Computed values

Mo₂N in I4₁/amd; PBE+D3; bulk modulus: 317 GPa; vs lab value: Mo2N (phase not stated): bulk modulus 301 GPa
hauerite (MnS2) in Pa-3; SCAN; bulk modulus: 72 GPa; vs lab value: bulk modulus 76 GPa (hauerite, powder, isothermal, static compression)
ErPdBi in F-43m; vdW-DF2; bulk modulus: 66 GPa
BaMn₂P₂ in I4/mmm; vdW-DF2; bulk modulus: 49 GPa
cyanospinel K₂Cd(CN)₄; rVV10; bulk modulus: 19 GPa
tetragonal zircon BiVO₄; r2SCAN, Reuss's bound, as under hydrostatic pressure; bulk modulus: 120 GPa; vs lab value: BiVO4 (C2/c): bulk modulus 150 GPa
chalcopyrite CuInSe2 in I-42d; vdW-DF3-opt2; bulk modulus: 58 GPa; vs lab value: bulk modulus 75 GPa
marcasite-type FeSe₂; HSE06+D3; bulk modulus: 124 GPa; vs lab value: bulk modulus 114.1 GPa (marcasite-type orthorhombic, single crystal, 300 K, single-crystal X-ray microdiffraction in diamond anvil cell)
sylvanite AgAuTe₄; PBE0, Reuss's bound, as under hydrostatic pressure; bulk modulus: 27 GPa; vs lab value: bulk modulus 41.1 GPa (low-pressure monoclinic P2/c, single crystal, 300 K, high-pressure XRD)
Li₂B₄O₇ in I4₁cd; GGA-PBE; bulk modulus: 40 GPa
Fe₄O₅ in Cmcm; revPBE; bulk modulus: 163 GPa; vs lab value: bulk modulus 201 GPa (high-pressure Fe4O5, powder, 300 K, synchrotron XRD in diamond-anvil cell)
rock-salt KBr; revPBE+D3; bulk modulus: 14 GPa; vs lab value: bulk modulus 14.8 GPa (rocksalt, 293 K)
Cr₂GeC MAX phase; vdW-DF-cx; bulk modulus: 203 GPa; vs lab value: bulk modulus 165 GPa (sound velocities)
AlB2-type ScB2 in P6/mmm; r2SCAN+rVV10; bulk modulus: 198 GPa; vs lab value: bulk modulus 196 GPa (powder, high-pressure X-ray diffraction)
triclinic CuWO₄; vdW-DF3-opt2; bulk modulus: 111 GPa; vs lab value: bulk modulus 139 GPa
forsterite (Mg₂SiO₄); rVV10; bulk modulus: 123 GPa; vs lab value: bulk modulus 127.3 GPa (298 K, isothermal)